According to MACE-MPA-0 (machine-learned potential), monoclinic AgAl5 (space group #10) has an average volume per atom of 16.6 Å^3/atom.
When YP (Fm-3m) is measured, the volume is 22.57 Å³/atom (diffraction). At the DFT (PBEsol) level, cubic YP (space group #225) shows an average volume per atom of 22.0 Å^3/atom.